Task: estimate the DFT-PBE result for Nb₂RuPdSn₂ (I-42d).
Answer: formation energy -0.30 eV atom⁻¹

Q: What does DFT-r2SCAN give for LaTeF (Pnma)?
A: The magnetization M is 0.00 μB/atom.

In the lab, ZrI3 (hexagonal, P63/mcm) shows a density of 5.18 g/cm³.
Task: estimate the r2SCAN+rVV10 result for ZrI₃ (Pmmn).
Answer: mass density 5.11 g/cm³ and E_coh 3.70 eV atom⁻¹

Q: What does DFT-r2SCAN give for Ba₅Ga₅Bi (P-6m2)?
A: The magnetization M is 0.00 μB/atom.

Task: estimate the a calculation of Ce³⁺'s light (PBEsol ΔSCF and a learned potential's force constants) result for elpasolite Rb₂NaYF₆.
Answer: bandwidth of each component of the Ce³⁺ emission doublet at 300 K 387 meV

Task: estimate the DFT-PBE result for LiMnPdSn (F-43m).
Answer: computed energy gap 0.00 eV

Task: estimate the r2SCAN+rVV10 result for BaHS(OH) (Pnma).
Answer: magnetization M 0.00 μB/atom

Q: What does DFT-r2SCAN give for Pa₈Ni₆In (R-3)?
A: The mass density is 13.10 g/cm³, the E_coh is 5.68 eV atom⁻¹ and the density of states at the Fermi level is 1.193 per eV per atom.

Experiment gives SnCl2 (Pnma) a band gap of 3.9 eV (300 K, diffuse reflectance).
Q: What does DFT-HSE06 give for SnCl₂ (P3)?
A: The computed energy gap is 3.75 eV.

In the lab, KSbF6 (cubic, Ia-3) shows a density of 3.457 g/cm³.
Q: What does PBE0 give for KSbF6 (R-3)?
A: The computed smallest direct gap is 8.42 eV and the mass density is 3.49 g/cm³.

Task: estimate the r2SCAN+U result for CoFe₄AlO₈ (R3m).
Answer: mass density 4.94 g/cm³ and E_compound − E_competing phases 63 meV per atom

Q: What does DFT-r2SCAN give for Co₂ZrPb (Fm-3m)?
A: The atomic volume is 16.0 Å³ per atom.

Q: What does DFT-r2SCAN give for ScHfIr₈ (P4/m)?
A: The mass density is 19.30 g/cm³, the E_compound − E_competing phases is 138 meV per atom, the E_coh is 7.23 eV atom⁻¹ and the density of states at the Fermi level is 0.54 per eV per atom.

Task: estimate the DFT-r2SCAN result for Ar₂K₂PtS₂ (Cmmm).
Answer: mass density 3.36 g/cm³, E_compound − E_competing phases 210 meV per atom and E_coh 2.50 eV atom⁻¹

Q: What does DFT-r2SCAN give for Cu4O3 (I41/amd)?
A: The formation energy is -0.65 eV atom⁻¹.

Task: estimate the r2SCAN+U result for CuMnO(PO₄) (C2/c).
Answer: atomic volume 11.1 Å³ per atom

Task: estimate the HSEsol result for Cs₂TaO₂N (Cmcm).
Answer: formation energy -1.81 eV atom⁻¹

Q: What does DFT-PBE give for CaS₂O₇ (P2₁)?
A: The atomic volume is 17.7 Å³ per atom.

Task: estimate the r2SCAN+rVV10 result for RbCr2NTe2 (Pmm2).
Answer: magnetization M 0.00 μB/atom

Task: estimate the DFT-r2SCAN result for VPSe₃ (Cmc2₁).
Answer: formation energy -0.61 eV atom⁻¹

Q: What does DFT-r2SCAN give for BaZnGa (P6₃/mmc) (spin-unpolarized)?
A: The mass density is 5.26 g/cm³, the E_coh is 2.49 eV atom⁻¹ and the density of states at the Fermi level is 0.813 per eV per atom.

Task: estimate the DFT-r2SCAN result for LiN₂ (P6₃/mmc).
Answer: atomic volume 9.4 Å³ per atom

Task: estimate the DFT-HSE06 result for GeAsH (P2₁3).
Answer: computed energy gap 2.42 eV

Q: What does DFT-r2SCAN give for Li₁₁N₄ (Pm)?
A: The formation energy is -0.37 eV atom⁻¹.